DFT-PBEsol gives YSc2InN4 (P2/m) a formation energy of -1.42 eV/atom.
DFT-HSE06 gives wurtzite indium monobismuthide (at the lattice parameters of InSb) a computed band gap of 0.00 eV.
DFT-r2SCAN predicts that LuAuAl (F-43m) (remark: without LO-TO splitting) has a highest zone-center phonon frequency of 204 cm-1.
PBE+D3 gives simple cubic elemental bismuth (Pm-3m) a volume of 34.7 Å³/atom. Experiment gives Bi (R-3m) a volume of 35.38 Å³/atom (diffraction).
DFT (LDA) predicts that Cd2SnO4 (dicadmium stannate) (Pbam) (remark: doubtful: it includes the strain energy of another functional's geometry) has a formation energy of -1.57 eV/atom.
DFT (LDA) gives KBr (Pm-3m) a volume of 28.2 Å³/atom. Measurements on KBr (Fm-3m) find a volume of 35.94 Å³/atom (diffraction).
DFT-PBEsol gives Ba2TiZrO6 (Fm-3m) a bulk modulus of 171 GPa.
rigid-ion Morse (force field) gives ScAlO3 (scandium orthoaluminate) (R-3c) (under 10 GPa pressure) a volume of 9.4 Å³/atom. Experimentally, ScAlO3 (Pnma) at ambient pressure has a volume of 9.30 Å³/atom (293 K, diffraction).
DFT (LDA) predicts that Pt3Pd (Cmmm) has a density of states within about 0.2 eV of the Fermi level of 1.809 states/eV per atom.
DFT-PBEsol gives NaGa4 (I4/mmm) (+1% uniaxial strain along [001], other dimensions held) (remark: without LO-TO splitting) a highest zone-center phonon frequency of 240 cm-1.
DFT-PBE gives Mo3Nb3Al2C4 (P-3m1) (-1% [11-20] uniaxial strain) a mean transverse strain of 0.267 %.
rev-vdW-DF2 gives HfZrSi2O8 (Amm2) a hole mass (harmonic mean over directions) of 1.404 m_e.
bond-order (force field) predicts that CdZnTe2 (R3m) (biaxially strained by -1% in the (0001) plane) has an energy relative to the unstrained cell of 1.075 meV/atom and a mean in-plane stress, positive in tension of -0.649 GPa.
PET-OMat-S (machine-learned potential) gives Mo3Ir (Pm-3n) (biaxially strained by -0.75% in the (110) plane) an energy relative to the unstrained cell of 1.823 meV/atom and a mean in-plane stress, positive in tension of -2.548 GPa.
WC gives CuAl2-type Ta2Ni (I4/mcm) (remark: doubtful: it includes the strain energy of another functional's geometry) a formation energy of -0.25 eV/atom.
DFT-PBEsol gives Pb2SbVO6 (P4/mmm) a net magnetic moment of 0.16 μB/atom.
vdW-DF2 predicts that 1T-hafnium(IV) selenide (biaxially strained by -0.5% in the (0001) plane) has a mean electron effective mass of 0.57 m_e.
DFT-PBE predicts that MgSnSSe (R3m) has a computed smallest direct gap of 0.693 eV.
DFT-PBE gives CoPdSi2 (P21) (-1.5% [010] uniaxial strain) a density of states within about 0.2 eV of the Fermi level of 0.416 states/eV per atom.
optB88-vdW predicts that YLiH2F2 (R3m) has a formation energy of -2.20 eV/atom.
PET-MAD-S 1.6 (machine-learned potential) predicts that Sn2Ge2SeTe3 (Cm) (-1% uniaxial strain along [001]) has a volume of 29.4 Å³/atom.
DFT-PBEsol gives HfSnO4 (I41/a) (under 8 GPa pressure) a hole mass (harmonic mean over directions) of 1.850 m_e.
DFT-r2SCAN gives Ti4CN3 (C2/m) (+2.4% biaxial strain in (001), no Poisson relaxation) a density of states within about 0.2 eV of the Fermi level of 0.373 states/eV per atom.
HSE06@PBE predicts that K2ClBr (R-3m) (+0.75% biaxial strain in the (0001) plane) has a computed band gap of 5.82 eV.
SCAN gives TiMoS2Se2 (P3m1) (+1.5% [11-20] uniaxial strain) (remark: doubtful: the average over energy may be far from the value at the Fermi level itself, and can even change the other way) a density of states within about 0.4 eV of the Fermi level of 0.221 states/eV per atom.
HSE06@PBE gives Al2PAs (P3m1) (-3% [0001] uniaxial strain) a computed band gap of 2.23 eV.
DFT-PBEsol predicts that HfTi2VO8 (P2) (+1.6% biaxial strain in (010), no Poisson relaxation) has a largest spin moment on one atom of 0.721 μB, an energy relative to the unstrained cell of 8.450 meV/atom and a mean in-plane stress, positive in tension of 7.843 GPa.
DFT (LDA) gives AgCu5Cl6 (P3m1) (+0.75% [11-20] uniaxial strain) a computed smallest direct gap of 0.363 eV.
optB88-vdW predicts that ZrBr3 (P63/mcm) (+0.8% biaxial strain in the (11-20) plane) (remark: doubtful) has a density of states within about 0.2 eV of the Fermi level of 0.411 states/eV per atom.
rigid-ion Morse (force field) predicts that SrZrO3 (strontium zirconium trioxide) (Imma) (biaxially strained by -1.6% in the (001) plane) has a volume of 13.8 Å³/atom. In experiments on unstrained SrZrO3 (Pnma), the volume is 13.79 Å³/atom (diffraction).
GFN1-xTB (tight binding) gives Ti2NbMoS8 (C2/m) (biaxially strained by +1% in the (100) plane) a volume of 17.6 Å³/atom.
PET-OMat-S+D3(BJ) (machine-learned potential) gives In3GaTeSe3 (P3m1) an elastic constant C44 of 10.38 GPa.